First-principles data

We ran DFT (LDA) on hexagonal Rb₅AgTe₃ (space group P6̄2m, No. 189) (under 1 GPa) and found that its mean electron mass is 0.20 electron masses.
Measurements on Cu3NbS4 (P-43m) find a volume of 20.80 Å³/atom (294 K, diffraction). When sulvanite-type copper niobium sulfide is calculated with TPSS, the volume is 21.1 Å³ per atom.
When K4InTaCl12 (space group R-3m) (+3% biaxial strain in the (0001) plane) is calculated with HSE06@PBE, the computed band gap is 3.42 eV.
We ran TPSS on Zn3SSeTe (space group Cm) (-0.8% uniaxial strain along [010]) and found that its computed band gap is 1.15 eV.
We ran PET-OMat-S (machine-learned potential) on CdMnSe2 (space group R3m) (remark: not the ground state) and found that its bulk modulus is 46 GPa.
When monoclinic MoCrSb₄ (space group P2, No. 3) is calculated with PET-OMat-S (machine-learned potential), the bulk modulus is 55 GPa.
We ran DFT (LDA) on orthorhombic Ti₂NbTaSi₈ (space group Pmm2, No. 25) and found that its density of states within about 0.4 eV of the Fermi level is 0.385 states/eV per atom.
We ran DFT (r2SCAN) on orthorhombic La₃TiAl₂O₉ (space group Cmmm, No. 65) ((001) biaxial strain, ε = -0.8%) and found that its volume is 11.2 Å³ per atom.
When a sheet of HfNI is calculated with optB88-vdW, the ionization potential is 5.28 eV.
We ran SevenNet-0 (machine-learned potential) on orthorhombic RbVMnO₆ (space group Imma, No. 74) (remark: without LO-TO splitting) and found that its top optical phonon is 704 cm⁻¹.
In experiments on Cu2ZnSnS4 (ordered kesterite, I-4), the bulk modulus is 74 GPa (300 K, high-pressure powder XRD). We ran vdW-DF-cx on stannite-type copper zinc tin sulphide and found that its bulk modulus is 80 GPa.
As measured, MgCu2 (Fd-3m) has a formation enthalpy of -35 kJ/mol (C15). When MgCu2 (space group Fd-3m) is calculated with PET-OMat-S (machine-learned potential), the energy of formation is -0.14 eV per atom.